Simulation summary

With PET-MAD-S 1.6 (machine-learned potential), we obtain for IrCuMgGa (space group I$\bar{4}$m2, no. 119) a ΔE$_{f}$ of -0.37 eV/atom.
Calculations on HfPdBi (space group P$\bar{6}$2m, no. 189) with r2SCAN yield a mass per unit volume of 13.12 g/cm^3, a nearest-neighbor distance averaged over all atoms of 2.795 Å, a unit cell dimension a of 7.164 Å, a c-axis length of 4.221 Å and a mean first-shell distance at the Bi site of 2.794 Å.
Calculations on ordered PbS$_{0.25}$Se$_{0.25}$Te$_{0.5}$ (space group Imma, no. 74) (Imma ordering, 62% unlike pairs) with GFN1-xTB (tight binding) yield a V/N of 27.5 Å3/atom.
With LDA, we obtain for FeC$_{4}$O$_{4}$ (space group Ibam, no. 72) (remark: doubtful: it includes the strain energy of another functional's geometry) a ΔE$_{f}$ of -0.73 eV/atom. Experimentally, Fe3(CO)12 (P21/c) has a formation enthalpy of -1849 kJ/mol (298 K, high-temperature microcalorimetry).